PET-MAD-S 1.6 (machine-learned potential) predicts that the (10-11) surface of Pt2Cu3 in R-3m (6.9 Å film) has a surface energy γ of 1.9 J/m². DFT-PBE predicts that the v_Nb^{0} defect (3-fold site) in titanium niobium aluminum carbide Ti2NbAlC2 in P3m1 (48-site supercell) has an average nearest-neighbor outward relaxation at the defect site of 0.017 Å and a maximum displacement of a host atom from its unrelaxed position of 0.056 Å. DFT-PBE predicts that the S_N defect (site 4 of 6) in scandium gallium aluminum nitride Sc3Ga2AlN6 in Cm (1/18 substitution) (remark: doubtful: the moment doesn't fit the electron count, so bands are partly filled on this k-mesh) has a net μ_spin per cell of 0.782 μB and a maximum local spin moment of 0.077 μB. HSE06@PBE gives the (11-20) surface of GaAl2P3 in P3m1 (7.8 Å film) an E_vac − E_VBM of 6.1 eV. DFT-PBEsol gives the (110) surface of Ta2Nb3CN4 in I4/mmm (6.6 Å film) an E_vac − EF of 3.3 eV. PBE+D3 predicts that intermetallic LiHg2Bi in Fm-3m has a density of states within about 0.4 eV of the Fermi energy of 0.306 states/eV per atom. r2SCAN+D3(BJ) gives ZrSeS2 in Pm a mean spacing of neighbouring layers of 9.172 Å. PW91 gives the (100) surface of Li3PS4 in I-42m (8.3 Å film) an E_vac − E_VBM of 5.8 eV. Measurements on WSSe (P3m1) find an optical gap of 1.9 eV (film, 1 layer, 0 K, photoluminescence). GLLB-SC predicts that a 2D form of 2H-WSSe (layer count 3) has a theoretical bandgap of 0.6 eV. HSE06@PBE predicts that a 2D form of ordered InTe0.5Se0.5 in P3m1 (1L nanosheet) (remark: doubtful) has a CBM depth below vacuum of 4.2 eV. PET-MAD-S 1.6+D3(BJ) (machine-learned potential) gives ordered Ta0.75Nb0.25P in C2 a bulk modulus B0 of 174 GPa. RPBE predicts that the intermetallic WCo (11-20) surface in P-6m2 (6.7 Å slab) (remark: doubtful) has an E_vac − EF of 4.0 eV. DFT-PBEsol predicts that the titanium tantalum vanadium oxide TiTa2VO8 in P2/m has a mean atomic volume of 11 Å³/atom. HSE06@PBE predicts that NaSi2N3 in Cmc2_1 has a theoretical bandgap of 5.7 eV. DFT-r2SCAN gives SiSn in Cm a mean atomic volume of 27 Å³/atom. PBE+D3(BJ) gives Mo3SSe3Te2 in Cm an a-axis lattice constant of 13.35 Å, a unit cell dimension b of 3.335 Å, a c of 9.956 Å, a crystal density of 7.111 g/cm^3, an average nearest-neighbor distance of 2.524 Å and a ∠(a, c) of the conventional cell of 121.2 deg. DFT-PBE predicts that the P_C defect in 3C-GeC (1/16 substitution) has a theoretical widest band gap in the vicinity of the Fermi level of 1.048 eV and a theoretical E_LUMO − E_HOMO of 0.000 eV. DFT-PBE predicts that O substituting for N (next to 2 Cr and 4 Ti) in CrTiN2 in P4/mmm (1 in 16) has an a-axis lattice constant of 2.980 Å, a c of 4.185 Å, a mean distance between the dopant and its 6 nearest neighbours of 2.188 Å and a volume change per atom of 0.378 %. DFT-PBE predicts that the ZrNbCN (1 1 0) surface in P4/mmm (9.1 Å slab) has a surface energy γ of 1.2 J/m². PET-OMat-S (machine-learned potential) gives the intermetallic Au9HgSn2 (1 0 0) surface in C2 (8.7 Å slab) a surface energy γ of 0.4 J/m². DFT-PBEsol gives the ordered GaAs0.8Sb0.2 (11-20) surface in R3m (6.2 Å slab) a theoretical direct band gap of 0.461 eV. DFT-PBE predicts that the (1 0 0) surface of cobalt nickel silicide Co2NiSi6 in Immm (3.8 Å slab) has an E_vac − EF of 4.7 eV. PBEsol+SOC predicts that the MoGeSi (1 1 0) surface in I4mm (11.6 Å slab) has a density of states within about 0.2 eV of the Fermi energy of 0.542 states/eV per atom. DFT-r2SCAN predicts that SnSiGe2O8 in P-1 has an electron effective mass m* of 0.28 mₑ.